{"compound": "Nb2TiVSe8", "space_group": "C2/m", "system": "+1.5% biaxial strain in the (001) plane, other dimensions held", "method": "DFT (r2SCAN)", "N(E) within ~0.4 eV of E_F [states/eV per atom]": 0.444, "spin polarization around the Fermi energy [%]": 56.23, "maximum atom-resolved spin moment [μ_B]": 1.872}
{"compound": "MgZnO2", "space_group": "P3m1", "system": "-2% biaxial strain in the (10-10) plane", "method": "DFT (r2SCAN)", "computed E_g^dir [eV]": 3.105, "observed": "MgZnO2 (alloy, P63mc): band gap 4.5 eV (film)"}
{"compound": "Ba2ScTaO6", "space_group": "No. 123", "system": "+1% [100] uniaxial strain", "method": "rSCAN", "strain energy E_s [meV per atom]": 1.110, "uniaxial stress (tension positive) [GPa]": 2.761}
{"compound": "CdCl2-type CoCl2", "space_group": "No. 166", "system": "-0.8% [11-20] uniaxial strain", "method": "hybrid DFT (HSE06)", "maximum atom-resolved spin moment [μ_B]": 2.687, "observed": "unstrained CoCl2 (rhombohedral, R-3m): ordered moment 3.1 μB (for Co, neutron diffraction)"}
{"compound": "Hf2Zr3O10", "space_group": "R-3m", "system": "at 4 GPa", "method": "DFT (PBE)", "(V − V_0)/V_0 [%]": -1.584}
{"compound": "ordered Bi2Se1.5Te1.5", "space_group": "No. 6", "method": "hybrid DFT (HSE06)", "computed band gap [eV]": 1.09}
{"compound": "Ca4PdO6", "space_group": "R-3c", "method": "DFT (PBE)", "lowest zone-centre optic mode frequency (negative when imaginary) [cm⁻¹]": 104.4, "direction-averaged optical dielectric constant": 5.109, "directionally averaged long-wavelength refractive index": 2.260}
{"compound": "ordered Ge0.125Si0.875", "space_group": "No. 35", "method": "GFN1-xTB (tight binding)", "cell volume per atom [Å3/atom]": 23.4}
{"compound": "ordered Ga0.5Al0.5Sb", "space_group": "No. 115", "system": "under uniaxial strain of +3% in the [110] direction, other dimensions fixed", "method": "DFT (PBE)", "strain energy E_s [meV per atom]": 6.165, "uniaxial stress (tension positive) [GPa]": 2.162}
{"compound": "TiNb", "space_group": "No. 221", "method": "PET-MAD-S 1.6 (machine-learned potential)", "cell volume per atom [Å3/atom]": 17.5}
{"compound": "Y2ScInN4", "space_group": "Cm", "system": "-0.75% uniaxial strain along [100]", "method": "DFT (PBE)", "longest Sc–neighbour distance in the first coordination sphere [angstrom]": 2.376, "mean transverse strain ε_trans [%]": 0.166}
{"compound": "1T-HfSe2", "system": "(0001) in-plane biaxial strain of +0.75%", "method": "SevenNet-0+D3(BJ) (machine-learned potential)", "cell volume per atom [Å3/atom]": 24.3}